Calculations on Mo incorporated on the Zr sublattice (14-fold site) in orthorhombic Zr3GeN (Cmcm) (1 out of 18) with mBEEF (remark: doubtful: it includes the strain energy of another functional's geometry) yield a substitution energy E_sub of 1.77 eV. With r²SCAN, we obtain for Sb substituting for Te in Sc2GeTe (R-3m) (1 in 7) a substitution energy E_sub of 1.18 eV. Calculations on Ti3MoNi2 (P4/mmm) with r²SCAN yield a unit-cell parameter a of 3.108 angstrom, a unit cell dimension c of 8.799 angstrom, a ρ_calc of 6.971 g/cm^3, a ⟨dNN⟩ of 2.620 angstrom and a shortest nearest-neighbor distance of 2.579 angstrom. With GGA-PBEsol, we obtain for the (10-10) surface of Hf4CN3 (P-3m1) (8.2 Å film) an electronic density of states near the Fermi level (within about 0.2 eV) of 0.469 states/eV per atom. With PET-OMat-S (machine-learned potential), we obtain for a neutral Nb monovacancy in orthorhombic MoWNbTa (Cmm2) (36-atom supercell, referenced to the pure elements) an energy of formation of 3.52 eV. With r²SCAN, we obtain for the (110) surface plane of cubic GaCo2Ge (Fm-3m) (6.1-Å-thick slab) (remark: doubtful) a work function Φ of 4.70 eV. With DFT-LDA, we obtain for the (110) surface plane of tetragonal GaIn3Mg4 (P4/mmm) (4.5-Å-thick slab) a work function Φ of 4.05 eV. Calculations on orthorhombic In5P2Sb3 (Imm2) with PET-OMat-S (machine-learned potential) yield an average volume per atom of 32.2 Å^3/atom. Calculations on tetragonal Sn4AuPd15 (P4/mmm) with GGA-PBEsol yield an electronic density of states near the Fermi level (within about 0.4 eV) of 0.661 states/eV per atom. Calculations on the (11-20) surface plane of rhombohedral VTiZr2C4 (R3m) (7.9-Å-thick slab) with r²SCAN yield a work function Φ of 3.52 eV. Calculations on the (11-20) surface of FrPbCO3F (P-6m2) (10.8 Å film) with r²SCAN yield an ionization potential (IP) of 5.56 eV. With GGA-PBEsol, we obtain for triclinic Sn2Hg3RbCsS8 (P1) a bulk modulus B of 17 GPa. Calculations on Hf incorporated on the Ti sublattice (site 1 of 2) in rhombohedral MoNbTi6C4 (R3m) (1 out of 12) with r2SCAN+SOC (remark: doubtful: it includes the strain energy of another functional's geometry) yield a substitution energy E_sub of 0.13 eV. With HSE, we obtain for the (110) surface of Hf3RuPd2 (P4/mmm) (6.8 Å film) a work function Φ of 4.00 eV. With GGA-PBEsol, we obtain for a neutral Mn monovacancy (next to 7 Co, 6 Mn and 1 Pt) in orthorhombic PtCo5Mn6 (Immm) (24-atom supercell, referenced to the pure elements) an energy of formation of 2.36 eV. Calculations on TiCu2Al (Fm-3m) with HSE12s+SOC yield an electronic density of states near the Fermi level (within about 0.4 eV) of 0.327 states/eV per atom. With DD-r2SCANH, we obtain for Ta substituting for Nb (site 1 of 2) in NbS3-I (P-1) (1 in 8) a calculated widest band gap in the vicinity of the Fermi level of 1.043 eV and a calculated occupied-unoccupied gap of 1.043 eV. In the lab, undoped NbS3 (P-1) shows a band gap of 1.0 eV (photoconduction edge). With rVV10, we obtain for monoclinic CdPb2O2I2 (C2/m) a mh* (harmonic average over directions) of 1.176 m0, an isotropic shear modulus μ (Hill approximation) of 15.51 GPa, a modulus of elasticity (Hill average) of 40.40 GPa and a Poisson's ratio (Voigt–Reuss–Hill average) of 0.303. Calculations on tetragonal W8Nb (I4/mmm) with r²SCAN yield a unit-cell parameter a of 9.546 angstrom, a unit cell dimension c of 3.182 angstrom, a ρ_calc of 17.91 g/cm^3, a ⟨dNN⟩ of 2.736 angstrom and a shortest nearest-neighbor distance of 2.714 angstrom. Calculations on orthorhombic AlSc3N4 (Pmmn) with HSE yield an average volume per atom of 10.6 Å^3/atom. With GGA-PBEsol, we obtain for a slab cut parallel to the (100) plane of Ga2Nb2Ti (approximately 14 Å thick, indexed in the ordered unit cell, with In on the outermost Ga sites) a magnetic moment of 0.09 Bohr magnetons per atom. With DD-RSH-CAM, we obtain for a neutral H monovacancy in hexagonal SrHOI (P6_3mc) (32-atom supercell) a calculated occupied-unoccupied gap of 4.172 eV, a total magnetic moment per cell of 1 μB and a maximum site-projected spin moment of 0.942 μB. With PET-OMat-S (machine-learned potential), we obtain for Ba3SrPt3 (R-3) (remark: without LO-TO splitting) a highest optical phonon frequency at Γ of 135 1/cm. Calculations on Mg incorporated on the Ga sublattice (site 3 of 7) in rhombohedral Ga7P4As2Sb (R3m) (1 out of 21) with r2SCAN+SOC (remark: doubtful: it includes the strain energy of another functional's geometry) yield a substitution energy E_sub of -0.07 eV. With optB88-vdW, we obtain for Ta4ZnGaC2 (P-6m2) (remark: doubtful: it includes the strain energy of another functional's geometry) a ΔEf of -0.52 eV atom⁻¹. Calculations on a neutral Y vacancy in YAuSi (P63mc) (24-atom cell, from the pure elements) with WC (remark: doubtful: it includes the strain energy of another functional's geometry) yield an energy of formation of 4.18 eV. Calculations on neutral Ge on the Cu site (4-fold site) in tetragonal PtCu3La2Ge4 (P-4m2) (30-atom supercell, referenced to the pure elements) with PET-MAD-S 1.6 (machine-learned potential) yield an energy of formation of 0.45 eV. With r²SCAN, we obtain for monoclinic Ag2SiSeTe2 (Cm) a unit-cell parameter a of 7.514 angstrom, a b lattice parameter of 13.15 angstrom and a unit cell dimension c of 6.903 angstrom. Calculations on the (010) surface of Ca3Ga2Ge2 (Immm) (6.7 Å film) with r²SCAN yield a ⟨dNN⟩ of 2.729 angstrom, a film thickness (nucleus to nucleus) of 5.052 angstrom and a shortest nearest-neighbor distance of 2.438 angstrom. Calculations on tetragonal AgYSe2 (P-42_1m) with GGA-PBEsol yield a calculated band-gap energy of 0.93 eV. Calculations on tetragonal Pd8Te (I4/mmm) with GGA-PBEsol yield a bulk modulus B of 187 GPa. With GGA-PBEsol, we obtain for neutral Sb on the Cu site in cubic Cu3Gd3Sb4 (I-43d) (40-atom supercell) an average outward relaxation of the first-neighbor shell around the defect of 0.202 angstrom and a maximum host-atom displacement Δr_max of 0.312 angstrom.